First-principles data

Formula	Symmetry	System	Method	Remark	Result	experiment
Al3CrO6	No. 146	-	SCAN	-	maximum local spin moment 2.836 μB	-
Mn2SrBaO6	No. 225	-	r2SCAN	not the ground state	maximum local spin moment 2.850 μB	-
Ge2MoCrTe6	-	sheet	rSCAN	-	maximum local spin moment 3.072 μB	-
Co2BaSbAsO8	No. 146	-	r2SCAN	-	maximum local spin moment 2.676 μB	-
Mn3TiLi2O8	No. 36	-	r2SCAN	-	maximum local spin moment 3.690 μB	-
Sn2MnLiF11	No. 12	-	r2SCAN	-	maximum local spin moment 4.620 μB	-
MnTl3Ag2F9	No. 26	-	PBE+U	-	maximum local spin moment 3.170 μB	-
Cu2MnO3	No. 59	-	PBE+U	-	maximum local spin moment 4.570 μB	-
MnAl2O4	Fd-3m	on the lattice of MnV2O4	r2SCAN	-	maximum local spin moment 4.507 μB	unstrained MnAl2O4 (spinel, Fd-3m): ordered moment 3.58 μB (for Mn, 4.2 K, tetrahedral site, inversion 0.042, not corrected for inversion, neutron diffraction)
NiFeLa2O6	No. 14	-	r2SCAN	-	maximum local spin moment 3.770 μB	-
FeLi2O3	No. 36	-	r2SCAN	-	maximum local spin moment 3.054 μB	-
V2InAgO6	No. 63	-	PBE+U	-	maximum local spin moment 1.050 μB	-
CsFeTe2	C2/c	-	MS2	-	maximum local spin moment 3.182 μB	-
Al10Os3Eu2	No. 127	-	PBE+U	-	maximum local spin moment 6.660 μB	-
HfVO4	P21212	-	r2SCAN	-	maximum local spin moment 1.078 μB	-
TiLaO3	No. 164	-	PBE	-	maximum local spin moment 0.889 μB	TiLaO3 (orthorhombic perovskite, GdFeO3-type, Pnma): ordered moment 0.57 μB (for Ti, neutron powder diffraction)
MnCuO2	No. 2	ε_biax = +3% in the (001) plane	PBEsol	-	maximum local spin moment 3.526 μB; E(ε) − E(0) 10.13 meV/atom; direction-averaged in-plane stress σ_ip (positive for tension) 4.949 GPa	unstrained MnCuO2 (triclinic, magnetically ordered, P-1): ordered moment 3.05 μB (powder, for Mn, earlier neutron diffraction)
Mn5LaSr4O15	No. 12	-	PBE+U	-	maximum local spin moment 3.310 μB	-
Ti2MoSe6	No. 12	fixed MoSn2Se6 cell	HSEsol	-	maximum local spin moment 1.756 μB	-
Mn2SiTeO7	Cm	-2.4% biaxial strain in the (001) plane, other dimensions held	WC	-	maximum local spin moment 3.579 μB	-
AgEuSbS3	No. 14	-	PBE+U	-	maximum local spin moment 6.730 μB	-
Cu2SrB2O6	No. 140	-	PBE	not the ground state	maximum local spin moment 0.019 μB	-
BiMnTe3	No. 12	[001]–[010] shear strain: +3%	rev-vdW-DF2	-	maximum local spin moment 2.919 μB; E(ε) − E(0) 0.037 meV/atom; shear component of the stress tensor 0.013 GPa	-
Cr2TiGe6	No. 21	ε_biax = -3% in the (001) plane	BLYP	-	maximum local spin moment 1.270 μB; E(ε) − E(0) 13.65 meV/atom; direction-averaged in-plane stress σ_ip (positive for tension) -5.138 GPa	-